Simulation summary

When Pb₃Mg₂ (space group R3̄m) (sheared by +3.6% between the [0001] and [112̄0] axes) is calculated with EAM (force field), the ΔE vs. the undeformed cell is 1.287 meV atom⁻¹ and the stress in shear is 0.420 GPa.
When SnPb₃O₆ (space group R3̄) (P = 1.5 GPa) is calculated with LDA, the minimum optical phonon frequency ω_min at the Γ point (imaginary modes negative) is 70.19 cm⁻¹.
When PdGeS3 (space group C2/m) is calculated with B3PW91, the calculated band gap is 2.55 eV.
When magnesium sulfide (MgS) (space group P4₂/mnm) (P = 2 GPa) is calculated with PBEsol, the volume per atom is 22.6 Å3/atom. When MgS (Fm-3m) at ambient pressure is measured, the volume is 17.61 Å³/atom (diffraction).
We ran HSE06 on Zr₃Ta (space group Pmm2) (remark: doubtful: it includes the strain energy of another functional's geometry) and found that its formation energy from the elements is 0.17 eV per atom.
When InSc₂N₃ (space group I4/mmm) (under biaxial strain of +2.25% in the (001) plane, other dimensions fixed) is calculated with evGW0@PBEsol, the calculated smallest valence-to-conduction band gap at the same k-point is 1.814 eV.
We ran vdW-DF2 on L10 NiFe (space group P4/mmm) (+1% biaxial strain in the (110) plane) and found that its volume per atom is 12.2 Å3/atom. When unstrained NiFe (P4/mmm) is measured, the volume is 11.49 Å³/atom (diffraction).
When Be₂Mg₂SSe₃ (space group P3m1) is calculated with B3LYP, the calculated band gap is 4.46 eV.
We ran MACE-MPA-0 (machine-learned potential) on Ga₂Rb₂SiGe (space group P6̄m2) (+1% equibiaxial strain in (0001)) and found that its minimum optical phonon frequency ω_min at the Γ point (imaginary modes negative) is 44.92 cm⁻¹.
We ran vdW-DF-C09 on rhombohedral lanthanum ferrite (remark: doubtful: it includes the strain energy of another functional's geometry) and found that its formation energy from the elements is -2.66 eV per atom. Measurements on LaFeO3 (Pnma) find a formation enthalpy of -1374 kJ/mol, or -2.848 eV/atom (298 K).
We ran r2SCANh on Ca₂BaP₂ (space group P3̄m1) and found that its volume per atom is 30.9 Å3/atom.
We ran r2SCAN on SrBaTe₂O₆ (space group R3̄) (remark: without LO-TO splitting) and found that its ω_max(Γ) is 731 cm⁻¹.
When Ga₃Ni₂Sr (space group P6/mmm) is calculated with PET-OMat-S (machine-learned potential), the minimum optical phonon frequency ω_min at the Γ point (imaginary modes negative) is 90.45 cm⁻¹.
We ran PBEsol on Hg₄MgTe₅ (space group I4̄m2) and found that its volume per atom is 34.3 Å3/atom.
We ran WC on Zn₂Cd₂MgS₅ (space group R3m) and found that its calculated band gap is 1.47 eV.
When YBS₃ (space group C2/m) (+0.75% equibiaxial strain in (001)) is calculated with PET-OMAD-S (machine-learned potential), the ΔE vs. the undeformed cell is 0.880 meV atom⁻¹ and the avg. in-plane stress (+ = tension) is 1.052 GPa.